Calculated properties

When AgAlO2 (Pna21) (at 8 GPa) is calculated with PBE+D3(BJ), the calculated minimum direct band gap is 1.188 eV. We ran PBE on Al₂Sc₅N₇ (No. 166) (under uniaxial strain of +3% in the [112̄0] direction) and found that its calculated minimum direct band gap is 1.328 eV. When MoWSTe₃ (No. 156) is calculated with r2SCAN, the calculated minimum direct band gap is 0.278 eV. We ran rev-vdW-DF2 on GeBi₄Te₇ (No. 164) (under uniaxial strain of -1% in the [0001] direction) and found that its calculated minimum direct band gap is 0.385 eV. When unstrained GeBi4Te7 (P-3m1) is measured, the band gap is 0.21 eV (powder, temperature dependence of resistivity in the intrinsic region).